{"compound": "GeSi₅C₆", "space_group": "P3m1, #156", "system": "-3% uniaxial strain along [11-20]", "method": "GGA-PBEsol", "calculated band-gap energy [eV]": 1.21}
{"compound": "hafnium titanate (HfTiO₄)", "space_group": "P2₁, #4", "system": "+2% uniaxial strain along [001]", "method": "PET-OMat-S (machine-learned potential)", "elastic strain energy [meV/atom]": 3.412, "σ_uniaxial (tensile > 0) [GPa]": 5.037}
{"compound": "titanium(IV) sulfide (TiS₂)", "system": "atomically thin sheet", "method": "DFT-LDA", "work function [eV]": 5.94}
{"compound": "2H-gallium(III) phosphide", "system": "+2.4% uniaxial strain along [11-20], other dimensions held", "measured": "GaP (wurtzite, P63mc): band gap = 2.13 eV (nanostructure, 4 K)", "method": "vdW-DF-C09", "calculated band-gap energy [eV]": 1.02}
{"compound": "In₂Al₅BN₈", "space_group": "P3m1, #156", "method": "GGA-PBE", "unit cell dimension a [Å]": 3.178, "lattice constant c [Å]": 20.75, "theoretical density [g/cc]": 4.459, "average nearest-neighbor distance [Å]": 1.863}
{"compound": "TaNiAl2", "space_group": "I4/mmm", "method": "PET-OMat-S (machine-learned potential)", "GH [GPa]": 27.41, "E_Hill [GPa]": 77.16, "c11 [GPa]": 165.2, "c12 [GPa]": 122.1, "c13 [GPa]": 131.5, "c33 [GPa]": 151.9}
{"compound": "Ga₂NAs", "space_group": "P3m1, #156", "system": "+2.4% biaxial strain in the (0001) plane", "method": "r²SCAN", "V/N [A^3/atom]": 17.3}
{"compound": "Pb₂TiNbO₆", "space_group": "P4/mmm, #123", "method": "PBE+rVV10L", "DOS within ~0.2 eV of EF [states/eV per atom]": 0.229}
{"compound": "CaCrMnO₄", "space_group": "Pmn2₁, #31", "method": "r²SCAN", "largest on-site spin moment [μ_B]": 3.710}
{"compound": "NaLa₄CoO₈", "space_group": "Cmmm, #65", "method": "r²SCAN", "calculated gap between occupied and unoccupied bands at the sampled k-points (may overestimate the band gap, reported as 0 below 0.1 eV) [eV]": 0.59}
{"compound": "AlCu", "space_group": "P6̄m2, #187", "system": "+1% uniaxial strain along [1-100]", "method": "DFT-LDA", "DOS within ~0.2 eV of EF [states/eV per atom]": 0.229, "mean Fermi speed [10⁵ m/s]": 8.242, "elastic strain energy [meV/atom]": 0.524, "σ_uniaxial (tensile > 0) [GPa]": 1.184}
{"compound": "Ag3BO3", "space_group": "R32", "system": "+2.4% uniaxial strain along [0001]", "measured": "unstrained Ag3BO3 (R32): volume = 13.59 Å³/atom (diffraction)", "method": "r²SCAN", "V/N [A^3/atom]": 13.5}
{"compound": "Sr₂RuSnO₆", "space_group": "C2/m, #12", "system": "+0.5% uniaxial strain along [100]", "method": "GGA-PBEsol", "largest Sn–ligand distance in the first coordination shell [Å]": 2.064, "⟨ε⊥⟩ [%]": -0.161}
{"compound": "Fe₆ZnSn", "space_group": "P2/m, #10", "method": "GGA-PBE", "theoretical density [g/cc]": 8.040, "average nearest-neighbor distance [Å]": 2.480, "unit cell dimension a [Å]": 2.682, "b-axis length [Å]": 7.970, "lattice constant c [Å]": 5.175, "conventional unit cell angle β [degrees]": 104.2}
{"compound": "Ga₄Se₃Te₃", "system": "atomically thin sheet, on the lattice of Sb4Se3Te3", "method": "HSE", "remark": "doubtful: a control may not isolate what it is meant to, or may not be quite as described", "calculated lowest direct bandgap [eV]": 0.946}
{"compound": "orthorhombic TiNiSi", "space_group": "Pnma", "system": "-1.5% biaxial strain in the (010) plane", "method": "GGA-PBEsol", "DOS within ~0.4 eV of EF [states/eV per atom]": 0.544, "elastic strain energy [meV/atom]": 5.973, "avg. in-plane stress (+ = tension) [GPa]": -4.894}